First-principles data

When Mg₄AuGaSi (P4/mmm) is calculated with r²SCAN, the atomic volume is 19.3 Å^3/atom.
When LiMg₂BTe₄ (I4̄2m) is calculated with B3LYP, the atomic volume is 29.8 Å^3/atom.
We ran r²SCAN on zinc-blende BeSe (F-43m) and found that its atomic volume is 17.2 Å^3/atom.
When NiW₂S₄F₂ (P3̄m1) is calculated with r²SCAN, the atomic volume is 16.8 Å^3/atom.
We ran r²SCAN on Cs₂CuSbSe₄ (Fddd) and found that its atomic volume is 35.1 Å^3/atom.
When ilmenite-type NaNbO3 (R-3) is calculated with r2SCANh, the atomic volume is 12.7 Å^3/atom. Experimentally, it has a volume of 12.83 Å³/atom (diffraction).
When ZrV₂ (I4₁/amd) is calculated with r²SCAN, the atomic volume is 17.3 Å^3/atom. In the lab, ZrV2 (Fd-3m) shows a volume of 17.01 Å³/atom (diffraction).
When Tm₃Os (Pnma) is calculated with r²SCAN, the atomic volume is 25.0 Å^3/atom.
We ran r²SCAN on LaFe₆Pt₂TlSb₂₄ (R3̄) and found that its atomic volume is 23.0 Å^3/atom.
We ran r²SCAN on W₂MoO₇F₂ (C2) and found that its atomic volume is 14.1 Å^3/atom.
When Ti₃Nb₃W₂O₁₆ (P1̄) is calculated with rev-vdW-DF2, the atomic volume is 11.3 Å^3/atom.
We ran r2SCAN+rVV10 on Ca(OH)Br (P6₃mc) and found that its atomic volume is 17.0 Å^3/atom.
We ran GGA-PBEsol on LaGe₅ (Immm) and found that its atomic volume is 20.5 Å^3/atom.
We ran r2SCANh on BaSrZr2SeS5 (Pmc21) and found that its atomic volume is 24.9 Å^3/atom.
We ran HSE on AlTa7O19 (C2/m) and found that its atomic volume is 13.4 Å^3/atom.
We ran r2SCAN+rVV10 on IrGe2 (Cmce) and found that its atomic volume is 16.3 Å^3/atom.